DFT results

With PET-OMat-S (machine-learned potential), we obtain for Au2NiIn (I4/mmm) a bulk elastic modulus of 125 GPa.

In the lab, NiAsS (P213) shows a volume of 15.28 Å³/atom (diffraction). Calculations on nickel arsenide sulfide (NiAsS) (Pmn2₁) with BEEF-vdW yield a V/N of 16.3 Å³/atom.

Experiment gives NbCo2Al (Fm-3m) a = 5.935 Å (L2_1). With r2SCAN, we obtain for Heusler NbCo₂Al (Fm3̄m) a lattice parameter along the a axis of 5.935 angstrom, a mass density of 7.553 g cm⁻³, an average nearest-neighbour interatomic distance of 2.570 angstrom, a shortest Nb–neighbor distance in the first coordination shell of 2.570 angstrom and a maximum distance from Nb to its first-shell neighbors of 2.570 angstrom.

With HSE12s, we obtain for LaYSeS (Cm) a V/N of 24.4 Å³/atom.

Calculations on Rb₅AgO₂Te (P4/mmm) with r2SCAN yield a computed energy band gap of 1.55 eV.

With r2SCAN, we obtain for NaLaRuH₆ (F4̄3m) a V/N of 10.8 Å³/atom.

With AM05, we obtain for Ca3S2Se (P-3m1) (remark: doubtful: it includes the strain energy of another functional's geometry) a formation energy per atom of -2.18 eV per atom.

With r2SCAN, we obtain for Pb₂CdSnTe₄ (R3m) (under uniaxial strain of +1% in the [0001] direction) (remark: without LO-TO splitting) a top zone-centre optical mode of 129 1/cm.

Calculations on Cd₂Zn₂Se₃Te (R3m) with M06-SX yield a computed energy band gap of 1.40 eV.

Calculations on tin monocarbide (SnC) (P3m1) (under biaxial strain of +2.4% in the (0001) plane) with r2SCAN yield a strain energy of 18.51 meV atom⁻¹ and an average in-plane stress (tensile positive) of 7.343 GPa.

Calculations on CuSn₂ (Pnnm) with PBEsol yield a V/N of 21.7 Å³/atom.

With PBEsol+SOC, we obtain for NiCu₂ (P3̄m1) a mean density of states in a window of roughly ±0.4 eV centred on EF of 0.659 states/eV per atom.